formula & space group & theory & result & experiment \\
\hline
Bi2FeCrO6 & C2/m & r2SCAN+U & volume 13.8 Å³/atom & - \\
KMnO2 & Cmc21, orthorhombic & r2SCAN+U+rVV10 & volume 12.9 Å³/atom & - \\
WTaB$_{2}$O$_{8}$ & I$\bar{4}$m2 & r2SCAN & shear modulus 154 GPa; Young's modulus 393 GPa & - \\
YTlSe$_{2}$ & R$\bar{3}$m & r2SCAN & density 6.43 g/cm³; energy above competing phases -48 meV/atom; cohesive energy 4.43 eV/atom & YTlSe2 (monoclinic): density 6.34 g/cm³ (X-ray) \\
CrFeLi$_{2}$O$_{4}$ & P2/c & PBE & density 4.42 g/cm³; energy above competing phases 32 meV/atom; cohesive energy 4.89 eV/atom & - \\
MgCu$_{2}$O$_{4}$ & Fd$\bar{3}$m & r2SCAN+rVV10 & largest atomic moment 1.05 μB; magnetisation 0.66 T; lead of parallel spins over the best other order 8 meV per magnetic atom & - \\
CrMnCs$_{2}$S$_{4}$ & C2 & r2SCAN & volume 31.1 Å³/atom & - \\
Be$_{4}$BaKAs$_{4}$ & P4/mmm & PBE & volume 19.9 Å³/atom & - \\
Np2Zn17 & R-3m & r2SCAN & largest atomic moment 3.76 μB; magnetisation 0.00 T; size of the spin polarisation at Fermi level 0.0 %; lead of parallel spins over the best other order -17 meV per magnetic atom & - \\
Sn$_{2}$Cs$_{4}$S$_{5}$ & Cm & r2SCAN & energy of formation -1.13 eV/atom & - \\
Ru$_{7}$Sc$_{4}$Ge$_{2}$As$_{4}$ & Fmm2 & r2SCAN & density 8.32 g/cm³; energy above competing phases 14 meV/atom; cohesive energy 5.49 eV/atom; states at Fermi level 0.19 per eV per atom & - \\
chromium(II) fluoride & P$\bar{1}$ & r2SCAN+U & volume 13.6 Å³/atom & CrF2 (P21/c): volume 12.96 Å³/atom (diffraction) \\
Mn$_{2}$ZnSe$_{4}$ & Fd$\bar{3}$m & r2SCAN & density 5.39 g/cm³; energy above competing phases 33 meV/atom; cohesive energy 3.35 eV/atom; states at Fermi level 0.39 per eV per atom & - \\
defect chalcopyrite cadmium indium telluride & I$\bar{4}$ & HSE06 & calculated band gap 1.66 eV & band gap 1.15 eV (293 K, indirect, unpolarized, optical absorption) \\
CdHgLa & P6/mmm & r2SCAN & net moment 0.07 μB/atom & - \\
Sr$_{2}$BC$_{3}$N$_{3}$ & R3m & r2SCAN & energy of formation -0.58 eV/atom & - \\